r²SCAN run on RbNpV2O8 [C2/m] finished: volume = 18.6 Å³/atom
r²SCAN run on Y4Pd2InGe4 [C2/m] finished: volume = 20.8 Å³/atom
r²SCAN run on YMgZn4 [No. 191] finished: volume = 18.2 Å³/atom
r²SCAN run on FeCo5 [No. 12] finished: volume = 11.0 Å³/atom
r²SCAN run on Mg4Ag3Ga2 [No. 12] finished: volume = 18.1 Å³/atom
r2SCAN+rVV10 run on K3Ac3HfS8 [No. 166] finished: volume = 30.8 Å³/atom
r²SCAN run on HfNbZn4 [No. 216] finished: volume = 15.4 Å³/atom
r2SCAN+U run on Na2MnFeF7 [Imma] finished: volume = 13.3 Å³/atom
r2SCAN+rVV10 run on C18H26CuN4O4 [P-1] finished: volume = 8.6 Å³/atom
r²SCAN run on AuAsF6 [F-43m] finished: volume = 14.9 Å³/atom
r2SCAN+rVV10 run on Na2GeO2(OH)2·5H2O [No. 4] finished: volume = 8.6 Å³/atom
r2SCAN+rVV10 run on LiSnI3 [Cmc21] finished: volume = 38.5 Å³/atom
r2SCAN+rVV10 run on Cs2SnSb2S6 [No. 147] finished: volume = 30.1 Å³/atom
r2SCAN+rVV10 run on Tl2MnSb2S6 [No. 12] finished: volume = 24.5 Å³/atom
r²SCAN run on Bi2NbO5F [Pca21] finished: volume = 13.6 Å³/atom
r²SCAN run on CsNpO4 [P4/mmm] finished: volume = 19.1 Å³/atom
r2SCAN+rVV10 run on C12H12BIN2O3 [No. 2] finished: volume = 10.3 Å³/atom
r²SCAN run on Ca3Pt6Al2 [No. 229] finished: volume = 19.4 Å³/atom
r²SCAN run on LaRhIrGe2 [No. 119] finished: volume = 18.7 Å³/atom
r²SCAN run on HoP3O9 [No. 9] finished: volume = 14.6 Å³/atom
r²SCAN run on DyRu2Si2 [No. 139] finished: volume = 16.5 Å³/atom; vs measured: volume = 16.04 Å³/atom (diffraction)
r²SCAN run on YRh4ZnAl2 [No. 123] finished: volume = 14.8 Å³/atom
r²SCAN run on YGaAl2 [P4/mmm] finished: volume = 19.0 Å³/atom
r²SCAN run on Ti3Zn2Ga4 [C2/m] finished: volume = 15.2 Å³/atom